First-principles data

At the derived from VASP (r2SCAN) and from the RPA on formation and cohesion (on r2SCAN's orbitals) level, Mg2Pt3Sn2 (space group R3m, No. 160) shows a shift in formation energy E_f on going from DFT to RPA of -0.01 eV/atom.

At the PBEsol+DMFT at 600 K, paramagnetic level, Ca4MnO5 (space group C2/m) (double counting: following, bands: pbesol, kelvin: 600) shows a paramagnetic DFT+DMFT gap of 4.69 eV, a maximum persistent local magnetic moment along one axis in the paramagnetic state (DMFT) of 4.87 μ_B and a maximum DMFT instantaneous local moment √⟨m_z²⟩ of 4.88 μ_B.

When KRuO4 (I41/a) is measured, the ordered moment is 0.57 μB (for Ru, estimated from a single weak magnetic reflection, at 3.5 K, by neutron diffraction, on a powder). At the HSE06 hybrid DFT level, scheelite-type potassium perruthenate shows a largest atomic magnetic moment of 0.38 μ_B, a saturation magnetization of 0.00 T and an energy of the lowest non-ferromagnetic order relative to the ferromagnetic state of -5 meV per magnetic atom.

At the r2SCAN meta-GGA level, Ruddlesden-Popper Sr2MnO4 shows a ΔE_f of -2.77 eV/atom.

At the r2SCAN meta-GGA level, a (02-27)-oriented Fe6Zn surface (space group R-3m, No. 166) shows an E_surf of 2.23 J/m^2.

According to diffusion Monte Carlo on cohesion (with LDA's fixed nodes, against r2SCAN), chalcopyrite MgSiP2 (space group I-42d) has a DMC correction to the cohesive energy of -0.05 eV/atom.

At the r2SCAN meta-GGA level, Mn4Co3 (space group R-3, No. 148) shows a ΔE_f of -0.16 eV/atom.

At the r2SCAN meta-GGA level, LaZrTa3O11 (space group C2, No. 5) shows a magnetization M of 0.00 μB per atom.

At the r2SCAN+D4 level, Sb8Se3 (space group R-3m, No. 166) shows a mean atomic volume of 29.4 Å³/atom.

In the lab, CdTe (F-43m) shows a bulk modulus of 43.7 GPa. At the r2SCAN+rVV10 level, zincblende cadmium telluride (space group F-43m, No. 216) (ISPIN = 1) shows a bulk modulus B of 42 GPa.

According to r2SCAN+rVV10, a (1 0 0)-oriented ZnBe3Te4 surface (space group P-43m, No. 215) has an E_surf of 0.76 J/m^2.

At the r2SCAN meta-GGA level, KLi2BO3 (space group Pnma, No. 62) shows a magnetization M of 0.00 μB per atom.

At the r2SCAN+rVV10 level, LiCu2TaSe4 (space group P-42m, No. 111) shows a mean atomic volume of 24.2 Å³/atom.

At the r2SCAN meta-GGA level, a (0 1 0)-oriented SrPdIn3 surface (space group Pnma, No. 62) shows an E_surf of 0.76 J/m^2.

At the r2SCAN meta-GGA level, HgAsP (space group I212121, No. 24) shows a magnetization M of 0.00 μB per atom.

According to r2SCAN meta-GGA, KSbO2 (space group C2/c, No. 15) has a bulk modulus B of 31 GPa.